Simulation summary

Crystal & Space group & Case & Method & Average volume per atom [Å³ per atom] & observed \\
\hline
Ba2ZrSnO6 & P4/mmm, tetragonal & - & rigid-ion Morse (force field) & 14.4 & - \\
rutile SnO2 & - & - & r²SCAN & 12.1 & volume 11.92 Å³/atom (diffraction) \\
KBiTe2 & R-3m, rhombohedral & - & SevenNet-0 (machine-learned potential) & 38.1 & - \\
PtAg3 & Pm-3m, cubic & biaxial ε_∥ = +1.5%, (001) plane & SevenNet-l3i5 (machine-learned potential) & 17.4 & - \\
KAg2AsO4 & I-42m, tetragonal & - & PBE & 16.2 & volume 15.42 Å³/atom (293 K, diffraction) \\
B2 W0.5Mo0.5 & - & under uniaxial strain of -1.5% in the [111] direction & PBE & 15.9 & - \\
ordered PdSi0.25Ge0.75 & Pm, monoclinic & at a pressure of 10 GPa & LDA & 14.4 & - \\
SnMgTe2 & R-3m, rhombohedral & at a pressure of 3 GPa & PET-OMAD-S (machine-learned potential) & 26.8 & - \\
Ba2ZrTiO6 & P4mm & - & AM05 & 13.8 & - \\
MgSn2CdS4 & Cmmm, orthorhombic & at a pressure of 6 GPa & PET-OMAD-S (machine-learned potential) & 19.6 & - \\
Ni3Ag3Sn2 & Pmm2, orthorhombic & biaxial ε_∥ = +1%, (010) plane & SevenNet-0 (machine-learned potential) & 16.2 & - \\
ordered Cd0.6Hg0.4Te & R3m, rhombohedral & at a pressure of 1.5 GPa & PET-OMat-S (machine-learned potential) & 35.2 & - \\